Computed values

At the DFT-r2SCAN level, HgAsSb (P3m1) (+1% biaxial strain in the (0001) plane) shows a mean atomic volume of 27.3 Å³/atom. At the DFT-HSE06 level, TaW₇ (I4/mmm) shows a mean atomic volume of 16.0 Å³/atom. According to DFT-PBEsol, RbPrS₂ (R-3m) (+1.5% biaxial strain in the (0001) plane) (remark: doubtful: the cell may not be fully relaxed) has a mean atomic volume of 28.7 Å³/atom. In experiments on unstrained RbPrS2 (R-3m), the volume is 29.44 Å³/atom (293 K, diffraction). According to DFT-PBEsol, SnAsO₄ (I-4m2) has a mean atomic volume of 13.0 Å³/atom. At the DFT (LDA) level, Rh₃Ni (R-3m) shows a mean atomic volume of 12.6 Å³/atom. According to r²SCAN+D4, Lu₃Cu₃SeS₅ (P31m) has a mean atomic volume of 19.7 Å³/atom. According to DFT-PBEsol, In₃Ga₅As₈ (R3m) (R3m order with 38% unlike pairs) has a mean atomic volume of 24.8 Å³/atom. According to DFT-PBEsol, In₂BiS₄ (Imma) has a mean atomic volume of 25.4 Å³/atom.